DFT results

| Compound | Space group | Case | Functional | Remark | Result | experiment |
|---|---|---|---|---|---|---|
| MgAlBr6 | Fm-3m | - | AM05 | - | formation energy -1.1 eV/atom | - |
| delafossite LaCuO2 | R-3m | -3% biaxial strain in the (11-20) plane | HSE06 hybrid DFT | - | lattice constant c 16.52 Å; density 5.568 g/cm³; mean distance to the nearest neighbour 1.930 Å; shortest distance from Cu to its first shell of neighbours 1.779 Å; longest distance from Cu to its first shell of neighbours 1.779 Å; strain normal to the (11-20) plane 2.747 % | unstrained LaCuO2 (delafossite, R-3m): a = 3.833, c = 17.092 Å |
| GaCu3 | #225 | - | r2SCAN meta-GGA | - | formation energy -0.1 eV/atom | - |
| SnNbAs | #129 | - | vdW-DF3-opt1 | - | volume 20 Å³/atom | - |
| GeC | #115 | - | GFN1-xTB (tight binding) | - | density of states within about 0.2 eV of the Fermi level 0.296 states/eV per atom | - |
| MnNF | #31 | under 4 GPa pressure | r2SCAN meta-GGA | - | lattice constant a 2.854 Å; lattice constant b 4.746 Å; lattice constant c 4.308 Å; density 5.005 g/cm³; mean distance to the nearest neighbour 1.885 Å; shortest distance from N to its first shell of neighbours 1.816 Å | - |
| K2NiF4-type SnBa2O4 | - | - | mBEEF | - | volume 17 Å³/atom | volume = 16.17 Å³/atom (diffraction) |
| cabriite (SnCuPd2) | - | - | WC | - | density of states within about 0.4 eV of the Fermi level 0.469 states/eV per atom | - |
| YS2 | #14 | - | PET-OMat-S (machine-learned potential) | without LO-TO splitting | highest zone-center phonon 367 cm-1 | - |
| IrLi2CuH6 | #164 | - | SevenNet-0 (machine-learned potential) | - | formation energy -0.3 eV/atom | - |
| L10 NiPt | #123 | - | DFT (PBEsol) | - | magnetic moment 0.5 μB/atom | Ni0.5Pt0.5 (alloy, Fm-3m): saturation moment per atom = 0.22 μB (average moment per atom) |
| C5H5NO3 | #2 | - | LAK | - | calculated band gap 3.7 eV | - |
| RhSbS | #31 | -1.5% uniaxial strain parallel to [100] | rSCAN | - | density of states within about 0.2 eV of the Fermi level 0.029 states/eV per atom | - |
| GaCu2Mn | #225 | initial structure: I4/mmm | r2SCAN-L | - | magnetic moment 0.9 μB/atom | - |
| Pd3Co | P63/mmc | - | r2SCAN meta-GGA | - | density of states within about 0.2 eV of the Fermi level 1.077 states/eV per atom; spin polarisation near the Fermi level -74.03 %; largest spin moment on one atom 2.306 μB | Pd3Co (phase not stated): ordered moment = 2 μB (for Co, neutron diffraction) |
| HfN | #194 | optimized from the NiAs prototype | revTPSS | - | volume 12 Å³/atom | HfN (Fm-3m): volume = 11.53 Å³/atom (diffraction) |
| alpha-Mg2C3 | - | under 12 GPa pressure | HSE06+BSE | - | median energy of the optical transitions 6.584 eV | - |
| Sn2Si2CGe3 | #35 | shear strain of +4.5% between the [001] and [010] directions | revTPSS | - | density of states within about 0.2 eV of the Fermi level 0.187 states/eV per atom | - |
| HgPt5Pd2 | I4/mmm | - | SOGGA11 | - | volume 16 Å³/atom | - |
| In4Ti5Ge | #123 | - | OFR2 | doubtful: it includes the strain energy of another functional's geometry | formation energy -0.3 eV/atom | - |
| PdCr2Te6 | #162 | under 4 GPa pressure | HSE06 hybrid DFT | - | magnetic moment 0.6 μB/atom | - |
| Sc4IrAg2Zn | R-3m | at 12 GPa | HSE06 hybrid DFT | - | volume 17 Å³/atom | - |
| Al2CuCo3 | #156 | under 1.5 GPa pressure | DFT (PBEsol) | doubtful | magnetic moment 0.6 μB/atom | - |
| W5P4 | I4/m | - | TASK | - | density of states within about 0.2 eV of the Fermi level 0.286 states/eV per atom | - |
| CuAu2Sb4 | #166 | - | WC | doubtful: it includes the strain energy of another functional's geometry | formation energy 0.1 eV/atom | - |
| Ni2RhSc3Ge3 | #38 | shear strain of +6.75% between the [001] and [010] directions | r2SCAN meta-GGA | - | density of states within about 0.2 eV of the Fermi level 0.468 states/eV per atom; energy relative to the unstrained cell 17.54 meV/atom; shear stress 5.234 GPa | - |
| C3H12AlN | #160 | biaxial ε_∥ = +1.2%, (11-20) plane | DFT-LDA | - | calculated smallest direct gap 5.082 eV | - |
| Au6AgAl2 | Fmmm | - | HSE06 hybrid DFT | - | formation energy -0.2 eV/atom | - |
| AlGaN2 | #29 | - | GLLB-SC | - | calculated band gap 4.8 eV | - |
| wurtzite MgS | - | - | r2SCAN meta-GGA | - | calculated smallest direct gap 4.163 eV | - |
| BaSrCo4O8 | P-3 | +3% uniaxial strain along [0001] | BLYP | - | magnetic moment 0.0 μB/atom | - |
| L12 PbPd3 | - | - | r2SCAN meta-GGA | - | density of states within about 0.2 eV of the Fermi level 0.334 states/eV per atom; mean Fermi velocity 2.320 10⁵ m/s | - |